| crystal | symmetry | system | experiment | method | remark | result |
|---|---|---|---|---|---|---|
| ScInTe3 | R3m | - | - | r²SCAN | - | shear modulus μ 14 GPa; Young's modulus 35 GPa |
| Zn2HgMgS4 | I-42m | - | - | HSE | - | computed VBM–CBM gap 2.66 eV |
| In2CuAsTe2 | Imm2 | - | - | r²SCAN+rVV10 | - | V/N 29.4 Å³ per atom |
| Sb4S3 | Pnma | - | - | HSE06+D3 | - | frequency of the highest optical mode at Γ calculated with the HSE06 hybrid functional, neglecting LO–TO splitting 350 1/cm; HSE06 differential Raman cross section per unit volume of the most intense peak above 50 cm⁻¹ 26906.8 10⁻⁹ per cm and steradian; area of the dominant Raman line normalised to that of the whole spectrum, from the HSE06 hybrid functional 30 %; total Raman dS/dΩ (HSE06, non-LO modes with ω > 50 cm⁻¹) 89002.1 10⁻⁹ per cm and steradian; frequency of the highest-intensity Raman-active mode at the HSE06 level 194 1/cm |
| MoVB2 | Amm2 | spin-orbit: if heavy | - | linear response in r²SCAN | - | electron-phonon interaction constant λ 0.435 |
| HgAc2O2 | I4/mmm | - | - | r²SCAN | - | enthalpy of formation -2.62 eV atom⁻¹ |
| BiAgPd3 (10-3) | P21/m | - | - | r²SCAN+rVV10 | - | surface energy per unit area 1.27 J/m2 |
| Ga8Ir3Tb3 | Immm | - | - | r²SCAN | - | enthalpy of formation -0.75 eV atom⁻¹ |
| YGd3O6 | R-3 | temperature: 300 | - | Boltzmann equation in PET-OMat, on a structure that the potential relaxed and DFT didn't | without scattering by spins | κL along b at room temperature (BTE, MLIP) 7.74 W/m·K; lattice thermal conductivity κL in the c direction at room temperature from the phonon BTE with a machine learning interatomic potential 7.20 W/m·K |
| MgSb2O4 (110) | P42/mbc | - | - | r²SCAN | - | surface energy per unit area 0.35 J/m2 |
| BaTe2O6 | Cmcm | - | - | r²SCAN+rVV10 | - | mass per unit volume 6.23 g/cm³; formation energy ΔEcp relative to the most competing phases -24 meV per atom; cohesive energy of the solid 4.46 eV atom⁻¹ |
| spinel Cr2CdO4 | Fd-3m | - | volume 11.34 Å³/atom (diffraction) | r²SCAN+U | - | V/N 11.5 Å³ per atom |
| ErNi2P2 | I4/mmm | - | - | r²SCAN+rVV10 | - | width of the energy window where the principal components of Re ε differ in sign 0.00 eV; C*ab 3; CIELAB L* 72; a* 3; CIELAB b* 0.0; lowest of the three principal plasma energies 4.09 eV |
| scheelite LuLiF4 | - | - | band gap 11.0 eV (scheelite), density 6.19 g/cm³ (scheelite, single crystal) | r²SCAN0 | - | computed minimum direct band gap 11.43 eV; mass per unit volume 6.31 g/cm³; formation energy ΔEcp relative to the most competing phases -21 meV per atom |
| ErSeI | Pmmn | - | - | HSE | 4f levels left out | computed minimum direct band gap 2.99 eV; bandgap calculated with spin–orbit coupling (SOC) 2.76 eV |
| Li5Cu2Ni3O10 | P-1 | - | - | r²SCAN | - | maximum local magnetic moment 0.99 Bohr magnetons; energy advantage of parallel spin alignment over the best alternative arrangement -6 meV per magnetic atom |